First-principles data

- MAX-phase V2GeC: r²SCAN+D4 (remark: without LO-TO splitting) highest zone-center phonon frequency 671 cm⁻¹
- cubic Laves phase ZrFe2: vdW-DF2 bulk modulus 134 GPa [observed: bulk modulus = 148.2 GPa (C15, 0.9% porosity, ultrasonic velocities)]
- spinel ZnCr2O4: LDA bulk modulus 214 GPa [observed: bulk modulus = 183.1 GPa (spinel)]
- α-BiB3O6: BLYP (remark: it relaxed far from the starting structure) static dielectric constant 8.2 [observed: static permittivity = 12 (α, single crystal, 298 K, eps11 component, constant stress, impedance method)]
- gamma′-Ni3Al (Pm-3m): LAK volume 11.5 Å³ per atom
- HoMnO3 (P63cm): r²SCAN+D4 (remark: 4f levels left out) calculated least direct gap 1.01 eV [observed: optical gap = 1.35 eV (powder, absorption edge)]
- monoclinic CoP2 (#14), on the r2SCAN structure: DD-r²SCANH calculated band gap 0.74 eV [observed: band gap = 0.34 eV (powder, temperature dependence of resistivity)]
- orthorhombic FeSi2 (#64): vdW-DF2 longitudinal speed of sound 7.79 km/s, transverse speed of sound 4.74 km/s, Debye temperature 658 K [observed: Debye temperature = 630 K (0 K, calorimetric, heat capacity)]
- orthorhombic YAu3 (#59): BLYP formation energy -0.82 eV per atom
- chalcopyrite AgGaSe2 (I-42d): revTPSS formation energy -0.37 eV per atom [observed: formation enthalpy = -239.4 kJ/mol (298 K, EMF)]
- hcp Mg: AM05 (remark: without LO-TO splitting) highest zone-center phonon frequency 256 cm⁻¹ [observed: highest zone-centre phonon = 7.23 THz, or 241 cm⁻¹ (hcp, 290 K, Γ3+ mode, from force-constant fit to measured phonon data)]
- rock-salt YbS: r²SCAN formation energy -2.39 eV per atom [observed: formation enthalpy = -97.9 kcal/mol (298 K)]